Computed values

1. Cd7Te6I2 (space group P-4m2): LAK calculated LAK meta-GGA bandgap Eg 1.59 eV
2. ZrHCl (space group R-3m): r²SCAN E_form -1.24 eV/atom
3. Cs2HgS (space group P3m1): r2SCAN+rVV10 total magnetic moment per atom 0.00 Bohr magnetons per atom
4. BaZnTe2O7 (space group Ama2): r²SCAN E_form -1.70 eV/atom
5. Sc3ErO6 (space group Ibca): r2SCAN, of the electrons alone, at long wavelengths optical refractive index 2.033, double refraction 0.012
6. Mn3BN (space group Cmcm): a learned potential, at 300 K with vibrations, on a structure that the potential relaxed and DFT didn't MLIP atomic volume at 300 K with phonon contributions 9.47 Å³ per atom
7. ReSeS (space group F-43m): r2SCAN+rVV10 volumetric mass density 8.80 g/cm3, energy relative to the most stable decomposition products -6 meV atom⁻¹, cohesive energy 5.17 eV/atom
8. Cs2O (space group Fm-3m): r²SCAN E_form -1.04 eV/atom [experiment: Cs2O (R-3m): formation enthalpy = -345.9 kJ/mol (298 K, thermochemical tables)]
9. Cs2SiCl6 (space group Fm-3m): r²SCAN calculated smallest direct band-gap energy Eg,dir 3.84 eV
10. LuRbS2 (space group R-3m): r2SCAN+rVV10 lowest optic-mode frequency ω_opt,min 75 cm-1, frequency of the highest phonon mode 301 cm-1
11. GaOCl (space group Pca2_1): GW (G0W0 from r2SCAN) calculated bandgap energy 6.04 eV
12. KTe3 (space group Cmcm): GGA-PBE calculated bandgap energy 0.00 eV
13. FeLaN2 (space group I-42d): r2SCAN+rVV10 me* 2.23 m₀
14. HfZnF6 (space group P312): r²SCAN volumetric mass density 5.58 g/cm3, energy relative to the most stable decomposition products 21 meV atom⁻¹, cohesive energy 5.14 eV/atom
15. MgB12C2 (space group Pm): r²SCAN volumetric mass density 2.48 g/cm3, cohesive energy 6.26 eV/atom
16. SbBr3 (space group R-3): the Bethe-Salpeter equation (on r2SCAN's bands) Bethe-Salpeter binding energy Eb of the first singlet exciton 0.477 eV, singlet–triplet energy gap ΔEST 452.4 meV
17. RhRbAs (space group P4/nmm): r2SCAN+rVV10, from the Fermi surface mean plasma energy ħω_p 2.88 eV
18. Ti3O5 (space group C2/m): r2SCAN+rVV10 photon-energy span of the optically clear window above the lowest-lying plasmon mode 0.48 eV, energy width of the hyperbolic regime 0.67 eV, chroma in the L*a*b* color space 49, CIELAB L* 66, colour coordinate a* -4, color coordinate b* 49
19. BeOHF (space group Cc): r²SCAN (remark: without LO-TO splitting) highest phonon wavenumber at q = 0 (without LO–TO splitting) 3663 cm-1
20. AlGaBeSe4 (space group I-4): r²SCAN volumetric mass density 4.46 g/cm3, energy relative to the most stable decomposition products 3 meV atom⁻¹, cohesive energy 3.79 eV/atom
21. GaSF (space group P-6m2), gap: HSE06, wavelength: 589, thickness: 500: PBE with independent particles and HSE06's gap high-frequency dielectric constant ε∞ in the independent-particle approximation 4.39
22. SiAsCl (space group Pnnm): r2SCAN+rVV10 E_form -0.65 eV/atom
23. AlGeP (space group Imm2): HSE total magnetic moment per atom 0.00 Bohr magnetons per atom
24. Zr2SiTe2 (space group R-3m): r²SCAN intrinsic (phonon-limited) resistivity along the easy transport direction at 300 K 20.13 μΩ cm, maximum-to-minimum directional resistivity ratio 3.41, phonon-limited resistivity at 77 K from the Ziman formula (r2SCAN) 3.98 μΩ cm, r2SCAN relative temperature coefficient of the electron-phonon resistivity, d(ln ρ)/dT, at 300 K 0.37 % per K, Drude mean free time of electrons at 300 K from the r2SCAN functional 14.6 fs, r2SCAN plasma frequency 3.57 eV
25. Ru2NbTi (space group Fm-3m): r²SCAN calculated bandgap energy 0.00 eV
26. TiWO4 (space group C2/m): GGA-PBEsol total magnetic moment per atom 0.00 Bohr magnetons per atom
27. MgI2O6 (space group P2_1): at 0 K, r2SCAN maximum clamped Pockels coefficient r^S 9.40 pm/V, maximum clamped n³r/ε (ε along the applied field) 9.31 pm/V, clamped (n³r)_max 57.7 pm/V
28. CuTiSi (space group Pnma): r2SCAN+rVV10 volumetric mass density 5.72 g/cm3, energy relative to the most stable decomposition products -40 meV atom⁻¹, cohesive energy 5.21 eV/atom, density of states at the Fermi energy 0.55 per eV per atom
29. BeCa2N2 (space group I4/mmm): r2SCAN with independent particles and HSE06's gap, where absorption reaches 1 per μm (remark: by direct transitions alone, 0.97 eV above the indirect gap) photon energy at α = 1 × 10⁴ cm⁻¹ 2.98 eV
30. Hf2SeS5 (space group Pm): HSE06+D3 calculated smallest direct band-gap energy Eg,dir 1.60 eV, calculated band gap in the presence of spin-orbit coupling 1.38 eV, volumetric mass density 6.20 g/cm3, energy relative to the most stable decomposition products 3 meV atom⁻¹
31. Sn2Ag2Ca2Te5 (space group P3m1): HSE calculated smallest direct band-gap energy Eg,dir 1.09 eV
32. Pt2Y2Ge3As (space group Immm): r²SCAN volumetric mass density 9.21 g/cm3, energy relative to the most stable decomposition products 110 meV atom⁻¹, cohesive energy 5.20 eV/atom, density of states at the Fermi energy 0.18 per eV per atom